Calculated properties

Task: estimate the r2SCAN result for Ag1 Cd1 Ga1 Te3 in Cm.
Answer: average volume per atom 32.2 A^3/atom

Task: estimate the r2SCAN result for As2 Ba1 O6 in P-31m.
Answer: average volume per atom 13.6 A^3/atom

Task: estimate the r2SCAN result for ordered Mg0.5Cd0.5Se0.5S0.5 in Pca21.
Answer: average volume per atom 25.6 A^3/atom

Q: What does HSE06 give for As3 O8 Tl1 in C2/c?
A: The average volume per atom is 14.6 A^3/atom.

Experiment gives Ag1 Bi1 Cr2 O8 (I-4) a volume of 12.94 Å³/atom (diffraction).
Q: What does HSE06+D3 give for Ag1 Bi1 Cr2 O8 in I-4?
A: The average volume per atom is 12.2 A^3/atom.

Q: What does PBEsol give for Hf3 Ni3 Sb4 in I-43d?
A: The average volume per atom is 18.1 A^3/atom.

Task: estimate the r2SCAN result for LaIn3 in Pm-3m.
Answer: average volume per atom 27.1 A^3/atom

Q: What does PBEsol give for La3CoGa10 in Immm?
A: The average volume per atom is 19.8 A^3/atom.

In experiments on SnClF (Pnma), the volume is 22.59 Å³/atom (diffraction).
Q: What does HSE06+D3 give for stannous chlorofluoride in Pnma?
A: The average volume per atom is 22.0 A^3/atom.

Task: estimate the r2SCAN result for Pd4Cu in I4/m.
Answer: average volume per atom 14.3 A^3/atom

Task: estimate the r2SCAN result for Lu2Co2Zn in Cmmm.
Answer: average volume per atom 18.2 A^3/atom

Task: estimate the r2SCAN result for YNiGe2 in Cmcm.
Answer: average volume per atom 17.6 A^3/atom

Q: What does r2SCAN give for Fe3 Zn10 in Fmm2?
A: The average volume per atom is 13.6 A^3/atom.

When K2Ti6O13 (C2/m) is measured, the volume is 12.73 Å³/atom (diffraction).
Q: What does r²SCANh give for jeppeite (potassium hexatitanate)?
A: The average volume per atom is 12.6 A^3/atom.

Q: What does r2SCAN give for La1 P1 S1 in Pnma?
A: The average volume per atom is 23.4 A^3/atom.

Q: What does r2SCAN give for Ca3 Fe2 O12 Si1 Zr2 in I41/acd?
A: The average volume per atom is 12.5 A^3/atom.

Q: What does r²SCAN+rVV10 give for Ga1 La1 Se2 in Pm?
A: The average volume per atom is 24.6 A^3/atom.

Q: What does r²SCAN+rVV10 give for La2InBi4 in P-4m2?
A: The average volume per atom is 32.7 A^3/atom.

Measurements on TiNi (P21/m) find a volume of 13.73 Å³/atom (diffraction).
Q: What does r2SCAN give for B2 titanium nickelide in Pm-3m?
A: The average volume per atom is 13.3 A^3/atom.

Task: estimate the r2SCAN result for Sc5 Se4 in I4/m.
Answer: average volume per atom 23.2 A^3/atom

Q: What does r²SCAN+rVV10 give for Bi3Te2 in R-3m?
A: The average volume per atom is 34.2 A^3/atom.

Task: estimate the rev-vdW-DF2 result for Ga1 Pt1 Sr2 in Amm2.
Answer: average volume per atom 28.4 A^3/atom

Q: What does r2SCAN give for K4 Nb15 O24 in C2/m?
A: The average volume per atom is 13.1 A^3/atom.

Task: estimate the r2SCAN result for Ag3 Cs1 Te3 in C2/m.
Answer: average volume per atom 32.4 A^3/atom